Computed values

| Compound | Space group | System | Functional | Remark | Result | measured |
|---|---|---|---|---|---|---|
| rock-salt AgCl | Fm-3m | - | r2SCAN+rVV10 | - | cell volume per atom 21 Å^3/atom | volume = 21.33 Å³/atom (diffraction) |
| Cu<sub>2</sub>Al<sub>2</sub>Se<sub>3</sub>S | #5 | - | r2SCAN | - | cell volume per atom 21 Å^3/atom | - |
| Th2Sb2AsS | P4mm | - | r2SCAN+rVV10 | - | enthalpy of formation -1.4 eV per atom | - |
| Li<sub>2</sub>TiO<sub>3</sub> | #44 | - | HSE06 | without LO-TO splitting | highest phonon wavenumber at q = 0 (without LO–TO splitting) 653 1/cm | - |
| SrIr<sub>2</sub>B<sub>2</sub> | #70 | - | r2SCAN | - | α<sub>sol</sub> (flat surface) 55 %; plasmonic figure of merit −ε′/ε″ at 532 nm 0.00; reflectance (532 nm) 41 %; luminous transmittance in daylight (10 nm film) 32 %; difference in reflectivity between polarization directions at a wavelength of 532 nm 6 points | - |
| In2GaAl5As8 | P-42m | - | HSE06 | - | calculated energy gap 2.0 eV | - |
| CaAuZnP<sub>2</sub> | #156 | - | PBEsol | - | cell volume per atom 19 Å^3/atom | - |
| RhTeCl | #12 | - | r2SCAN+rVV10 | - | hole effective mass in the heaviest direction 2.93 mₑ; vertical energy spacing from the valence band edge to the next band below 0.83 eV; smallest vertical gap to the next band up among states near the conduction band edge 0.98 eV; minimum splitting between the top two valence bands near the VBM 0.59 eV; minimum in-plane hole mass m<sub>h</sub>* 0.92 mₑ; in-plane hole effective mass anisotropy (max/min) 3.2 | - |
| Nb<sub>4</sub>C<sub>3</sub>S | #156 | - | linear response in PBEsol | - | EPC constant λ 0.64 | - |
| LiTlHPO<sub>3</sub> | #5 | - | r2SCAN+rVV10 | - | ρ 5.12 g/cc; E<sub>compound</sub> − E<sub>competing</sub> phases 1 meV/atom; crystal binding energy relative to isolated atoms 4.44 eV per atom | density = 4.91 g/cm³ (monoclinic, single crystal) |
| MgWO<sub>4</sub> | #60 | - | r2SCAN+rVV10 | - | enthalpy of formation -2.6 eV per atom | MgWO4 (P2/c): formation enthalpy = -345.2 kcal/mol (298 K) |
| Br<sub>2</sub>O | #33 | - | r2SCAN+D4 | - | ρ 4.02 g/cc; E<sub>compound</sub> − E<sub>competing</sub> phases 248 meV/atom | - |
| Ba<sub>2</sub>HfS<sub>4</sub> | #139 | gap: HSE06, wavelength: 589, thickness: 500 | an independent-particle absorption spectrum with spin-orbit coupling (r2SCAN, with HSE06's shift) | - | calculated energy of the absorption threshold above the fundamental gap, including spin–orbit interaction 0.25 eV; index of refraction at λ = 589 nm with spin–orbit interaction 2.67; birefringence Δn at 589 nm including spin-orbit coupling 0.029 | - |
| K<sub>3</sub>AuS | #221 | - | r2SCAN | - | cell volume per atom 43 Å^3/atom | - |
| LiMgOs2Si2 | P4mm | - | r2SCAN | - | ρ 7.85 g/cc; E<sub>compound</sub> − E<sub>competing</sub> phases 108 meV/atom; crystal binding energy relative to isolated atoms 5.06 eV per atom; total DOS at the Fermi energy 0.47 per eV per atom | - |
| LaAcAl<sub>2</sub>O<sub>6</sub> | #225 | - | r2SCAN | - | enthalpy of formation -3.6 eV per atom | - |